Calculated properties

Calculations on an adatom of S on free-standing monolayer MoS2 (2H) under 2% biaxial compression with HSE06 yield a stable defect charge q (E_F = midgap) of 0.00 e and a unique stable charge state of 0.00 e.
Calculations on the gas-phase reaction HfCl4 + cyclo[OSiH2OSiH2OSiH2] → Hf(OSiH2OSiH2OSiH2Cl)Cl3 (second reactant: a molecular model of a siloxane ring of three Si; surface modeled: silica) with r2SCAN-D4//ωB97X-D3(BJ) (remark: not checked against measurements) yield a Δ‡H at 298 K (singlet PES, referenced to separated reactants) of 44.4 kJ mol⁻¹.
With rev-vdW-DF2, we obtain for MoO2I adsorbed on the Mo (321) facet (remark: some starts fell apart, so it may be short-lived) a shortest molybdenum-molybdenum bond from adsorbate to surface of 2.47 Å, a closest I(ads)–Mo(surf) contact of 2.89 Å, a closest O(ads)–Mo(surf) contact of 2.02 Å, a Mo-I bond length of the adsorbed species of 3.03 Å and a longest Mo-O bond length in the adsorbate of 2.05 Å.
Calculations on A15 SbV3 (space group Pm-3n, cubic) with r2SCAN yield a length of lattice vector a of 4.905 Å. In the lab, it shows a = 4.94 Å (diffraction).